[r2SCAN] alpha-phosphorus(V) nitride (space group C2/c), O_N (site 2 of 3), substituted fraction x = 1/20: net spin moment of the cell = 1 μB, largest spin moment on one atom = 0.167 μB
[PBEsol] intermetallic Ba2AuAg3Sn4 (space group P-4m2), In_Au, substituted fraction x = 1/4: density of states within about 0.4 eV of the Fermi level = 0.446 states/eV per atom
[HSE06] strontium technetium oxide SrTcO3 (space group C2/m), (001) face, 8.2 Å slab: ionization energy = 3.9 eV
[HSE06] YC2 (space group C2/m), neutral C vacancy (next to 2 C), 24-atom cell, Y-rich (remark: doubtful: it includes the strain energy of another functional's geometry): formation energy = 1.0 eV
[LDA] Hf2Pt2InBi (space group I-42d), neutral Bi-on-Pt antisite, 24-atom cell, from the pure elements (remark: doubtful: it includes the strain energy of another functional's geometry): formation energy = 5.3 eV
[vdW-DF-cx] corundum-type divanadium trioxide (space group R-3c): density of states within about 0.2 eV of the Fermi level = 0.725 states/eV per atom, spin polarisation near the Fermi level = 53.82 %, largest spin moment on one atom = 1.187 μB; vs experiment: ordered moment 1.2 μB (for V)
[PBEsol] Au2InBSe4 (space group I-4): density of states within about 0.4 eV of the Fermi level = 0.176 states/eV per atom
[r²SCAN+D4] barium calcium aluminum phosphide Ba2CaAl2P4 (space group C2/m), Sr_Ba, 8.33% Sr doping: theoretical widest gap near the Fermi level = 0.701 eV, theoretical gap between filled and empty levels = 0.701 eV
[HSE06] intermetallic MgLaPt (space group P4/nmm): density of states within about 0.4 eV of the Fermi level = 0.523 states/eV per atom
[PBEsol] barium manganese phosphide BaMnP (space group P4/nmm), (100) face, 5.7 Å slab: work function = 2.8 eV
[optB88-vdW] Zr2TaC2N (space group P3m1), Si_C (next to 3 Ta and 3 Zr), substituted fraction x = 1/8 (remark: doubtful: it includes the strain energy of another functional's geometry): substitution energy = 3.4 eV
[r2SCAN] hafnium zirconium titanium nitride Hf2ZrTiN4 (space group P3m1), (11-20) face, 7.7 Å slab: surface energy = 2.6 J/m²
[r2SCAN] Ge2TiSiO8 (space group Pmmm): hole mass (harmonic mean over directions) = 1.539 m_e, energy of mixing from GeSiO4 and GeTiO4 in the Pmmm structure = 14.27 meV/atom
[r2SCAN] intermetallic NbAu2 (space group Cmcm): volume = 17 Å³ per atom; vs experiment: NbAu2 (P6/mmm): volume 16.89 Å³/atom (diffraction)
[HISS] BaAg2GeS4(100) surface (space group I222), 10.0 Å slab (remark: doubtful: a label or description may not fit the structure that was computed): theoretical band gap = 2.6 eV; vs experiment: bulk BaAg2GeS4 (tetragonal, I-42m): band gap 2.12 eV
[EAM (force field)] intermetallic TaNi6Cu5 (space group P2/m): lowest optical phonon at the zone centre (negative if imaginary) = 99.16 cm⁻¹
[HSE06] AgCu3 (space group P4/mmm), (110) surface, 11.4 Å film (remark: doubtful: it includes the strain energy of another functional's geometry): surface energy = 1.1 J/m²
[r2SCAN] intermetallic ZrPd2In(110) surface (space group P4/mmm), 4.8 Å slab: surface energy = 1.1 J/m²
[rMS-RPBEl] L12 TaRh3 (space group Pm-3m): density of states within about 0.4 eV of the Fermi level = 0.542 states/eV per atom
[PBEsol] intermetallic ZrRuCoGa(110) surface (space group F-43m), 8.6 Å slab: density of states within about 0.2 eV of the Fermi level = 0.583 states/eV per atom
[HSE06] gold nickel antimonide AuNiSb (space group F-43m), neutral v_Sb, 24-atom supercell: density of states within about 0.4 eV of the Fermi level = 0.417 states/eV per atom
[LDA] intermetallic Sr3Ca4Zn (space group P4/mmm) (remark: doubtful: it includes the strain energy of another functional's geometry): formation energy = 0.0 eV per atom
[AM05] TiSnS3Se (space group Imm2), Te_Se, substituted fraction x = 1/6 (remark: doubtful: it includes the strain energy of another functional's geometry): substitution energy = 0.4 eV
[r2SCAN] magnesium yttrium chromium boride MgY2CrB (space group P4/mmm): density of states within about 0.4 eV of the Fermi level = 0.763 states/eV per atom, spin polarisation near the Fermi level = -39.95 %, shear modulus (Hill average) = 39.21 GPa, Young's modulus (Hill average) = 97.78 GPa, elastic constant C11 = 149.8 GPa, elastic constant C12 = 11.43 GPa